First-principles data

With r2SCAN+rVV10, we obtain for C8H5Mn2NO8 in P-1 a calculated lowest direct bandgap of 0.72 eV. With GW (G₀W₀@r2SCAN), we obtain for indium monoxide in #139 a calculated lowest direct bandgap of 1.91 eV, a VBM quasiparticle weight Z of 0.77, a CBM quasiparticle weight Z of 0.81, a calculated Eg^SOC of 1.91 eV and a calculated minimum direct band gap with spin-orbit coupling of 1.91 eV. Calculations on BaCa2OsO6(O2) in #2 with HSE06 hybrid DFT yield a calculated lowest direct bandgap of 1.01 eV, a calculated Eg^SOC of 0.86 eV and a calculated minimum direct band gap with spin-orbit coupling of 0.93 eV. Calculations on calcium hexafluoroplatinate in #12 with HSE06 hybrid DFT yield a calculated lowest direct bandgap of 4.90 eV, a calculated Eg^SOC of 4.68 eV and a calculated minimum direct band gap with spin-orbit coupling of 4.68 eV. Calculations on MgFe2(PO4)2 in #15 with HSE06 hybrid DFT yield a calculated lowest direct bandgap of 3.63 eV. With HSE06 hybrid DFT, we obtain for PdGaTeO6 in #15 a calculated lowest direct bandgap of 1.64 eV. Calculations on LiPTeO5 in #2 with HSE06 hybrid DFT yield a calculated lowest direct bandgap of 5.22 eV, a calculated Eg^SOC of 5.10 eV and a calculated minimum direct band gap with spin-orbit coupling of 5.16 eV. Calculations on Tb2OS2 in #14 with HSE06 hybrid DFT (remark: 4f levels left out) yield a calculated lowest direct bandgap of 3.60 eV. Calculations on Ra(HF2)2 in #70 with HSE06 hybrid DFT yield a calculated lowest direct bandgap of 8.92 eV, a calculated Eg^SOC of 8.69 eV and a calculated minimum direct band gap with spin-orbit coupling of 8.71 eV. Calculations on Sr3BiP in #221 with HSE06 hybrid DFT yield a calculated lowest direct bandgap of 0.39 eV and a calculated Eg^SOC of 0.00 eV. Experiment gives CdZnSe2 (alloy, F-43m) a band gap of 2.1 eV (experimental value quoted from Adachi's 2009 compilation). Calculations on CdZnSe2 in #115 with GW (G₀W₀@r2SCAN) yield a calculated lowest direct bandgap of 2.12 eV, a VBM quasiparticle weight Z of 0.77, a CBM quasiparticle weight Z of 0.80, a calculated Eg^SOC of 2.00 eV and a calculated minimum direct band gap with spin-orbit coupling of 2.00 eV. Calculations on C6H9N3O5 in #2 with HSE06 hybrid DFT yield a calculated lowest direct bandgap of 3.97 eV and a calculated Eg^SOC of 3.97 eV. Calculations on C5H12N2O3 in P2/c with HSE06 hybrid DFT yield a calculated lowest direct bandgap of 7.26 eV and a calculated Eg^SOC of 6.96 eV. With r2SCAN+rVV10, we obtain for GdTmAg2Te4 in #35 (remark: 4f levels left out) a calculated lowest direct bandgap of 1.07 eV. Calculations on MnGaRuO6 in P42nm with HSE06 hybrid DFT yield a calculated lowest direct bandgap of 1.15 eV. Measurements on C (diamond, Fd-3m) find a smallest direct gap of 7.4 eV (300 K). Calculations on rhombohedral C60 polymer (C) in R-3m with r2SCAN+rVV10 yield a calculated lowest direct bandgap of 0.90 eV.